DFT results

- AsIrO₅Zn in Pnnm: the learned potential PET-MAD, at its own relaxed structure and not DFT's MLIP-relaxed volume 12.99 Å³ per atom, E_f (MLIP energies, MLIP-relaxed geometries) -1.146 eV atom⁻¹, energy relative to competing phases from a machine-learning potential at its own optimized geometries 139 meV per atom
- CaCu4O3 in P-1: the learned potential PET-MAD, at its own relaxed structure and not DFT's MLIP-relaxed volume 13.28 Å³ per atom, E_f (MLIP energies, MLIP-relaxed geometries) -1.090 eV atom⁻¹, energy relative to competing phases from a machine-learning potential at its own optimized geometries 104 meV per atom
- Ga₂GeN₄Sr in P3₁21: the learned potential PET-MAD, at its own relaxed structure and not DFT's MLIP-relaxed volume 12.75 Å³ per atom, E_f (MLIP energies, MLIP-relaxed geometries) -0.618 eV atom⁻¹, energy relative to competing phases from a machine-learning potential at its own optimized geometries 77 meV per atom
- AgO₄Pt₃ in Cmmm: the learned potential PET-MAD, at its own relaxed structure and not DFT's MLIP-relaxed volume 12.53 Å³ per atom, E_f (MLIP energies, MLIP-relaxed geometries) -0.454 eV atom⁻¹, energy relative to competing phases from a machine-learning potential at its own optimized geometries 50 meV per atom
- AlMo in P3̄m1: the learned potential PET-MAD, at its own relaxed structure and not DFT's MLIP-relaxed volume 15.09 Å³ per atom, E_f (MLIP energies, MLIP-relaxed geometries) -0.077 eV atom⁻¹, energy relative to competing phases from a machine-learning potential at its own optimized geometries 234 meV per atom
- CoInP in Cmc2₁: the learned potential PET-OMATPES, at its own relaxed structure and not DFT's MLIP-relaxed volume 16.47 Å³ per atom, E_f (MLIP energies, MLIP-relaxed geometries) -0.270 eV atom⁻¹, energy relative to competing phases from a machine-learning potential at its own optimized geometries 102 meV per atom
- LaNbNiO₅ in P2₁/c: the learned potential PET-OMATPES, at its own relaxed structure and not DFT's MLIP-relaxed volume 12.43 Å³ per atom, E_f (MLIP energies, MLIP-relaxed geometries) -2.641 eV atom⁻¹, energy relative to competing phases from a machine-learning potential at its own optimized geometries 123 meV per atom
- C₆La₈Rh₁₃ in P1: the learned potential PET-MAD, at its own relaxed structure and not DFT's MLIP-relaxed volume 17.72 Å³ per atom, E_f (MLIP energies, MLIP-relaxed geometries) -0.454 eV atom⁻¹, energy relative to competing phases from a machine-learning potential at its own optimized geometries 154 meV per atom
- Cu₃O₄ in Pnnm: the learned potential PET-MAD, at its own relaxed structure and not DFT's MLIP-relaxed volume 11.04 Å³ per atom, E_f (MLIP energies, MLIP-relaxed geometries) -0.644 eV atom⁻¹, energy relative to competing phases from a machine-learning potential at its own optimized geometries 42 meV per atom
- O₃W in Cmcm: the learned potential PET-MAD, at its own relaxed structure and not DFT's MLIP-relaxed volume 12.60 Å³ per atom, E_f (MLIP energies, MLIP-relaxed geometries) -2.229 eV atom⁻¹, energy relative to competing phases from a machine-learning potential at its own optimized geometries 81 meV per atom [lab value: O3W (P21/c): volume = 13.22 Å³/atom (diffraction); O3W (yellow, P21/c): formation enthalpy = -200.8 kcal/mol (298 K)]
- LaCuZrN2 in P21/m: the learned potential PET-MAD, at its own relaxed structure and not DFT's MLIP-relaxed volume 14.19 Å³ per atom, E_f (MLIP energies, MLIP-relaxed geometries) -1.351 eV atom⁻¹, energy relative to competing phases from a machine-learning potential at its own optimized geometries 80 meV per atom
- Mo₂SiZr₂ in C2/c: the learned potential PET-MAD, at its own relaxed structure and not DFT's MLIP-relaxed volume 18.30 Å³ per atom, E_f (MLIP energies, MLIP-relaxed geometries) -0.286 eV atom⁻¹, energy relative to competing phases from a machine-learning potential at its own optimized geometries 247 meV per atom